Compound  Symmetry  System  Functional  Result  measured
KLiMn2O4  C2/m  -  r2SCAN+U+rVV10  net magnetic moment 0.00 μB per atom  -
B2 TaRu  Pm-3m  -  r2SCAN  net magnetic moment 0.27 μB per atom  -
Mn5Fe2O4S4  I-4m2  -  r2SCAN  formation energy -1.27 eV per atom  -
CoInCl3  Pnma  -  r2SCAN+U  density 3.98 g/cm³; energy above competing phases 119 meV/atom  -
SnO  Cmcm  -  PBE  computed band gap 1.44 eV  SnO (P4/nmm): band gap 0.7 eV
Sc4OsBrCl3  P-1  -  HSEsol  computed band gap 1.36 eV  -
Mn4NI5  I-4  -  r2SCAN+U  volume 33.9 Å³ per atom  -
Ca2Rh3Si  R-3m  -  r2SCAN  formation energy -0.74 eV per atom  -
SrCo2S2  I4/mmm  no spin  r2SCAN  density 5.63 g/cm³; cohesive energy 4.20 eV/atom; states at Fermi level 2.18 per eV per atom  -
RbPbSb  Imm2  -  HSE06  computed least direct gap 0.67 eV  -
GaSbTe  Pmc2_1  -  rev-vdW-DF2  volume 33.3 Å³ per atom  -
KBi2  Fd-3m  -  r2SCAN+rVV10  density 7.18 g/cm³; energy above competing phases -41 meV/atom; cohesive energy 2.36 eV/atom; states at Fermi level 0.38 per eV per atom  -
Sc3Hf2AuGa3  P6_3/mcm  -  r2SCAN  computed band gap 0.00 eV  -
NaAg3O2  Ibam  -  r2SCAN+rVV10  volume 15.5 Å³ per atom  volume 16.00 Å³/atom (diffraction)
ZrBrCl  P6_3mc  -  r2SCAN+rVV10  computed least direct gap 1.55 eV  -
Ba2NdZn6  Imma  -  r2SCAN  density 6.20 g/cm³; energy above competing phases 46 meV/atom; states at Fermi level 0.63 per eV per atom  -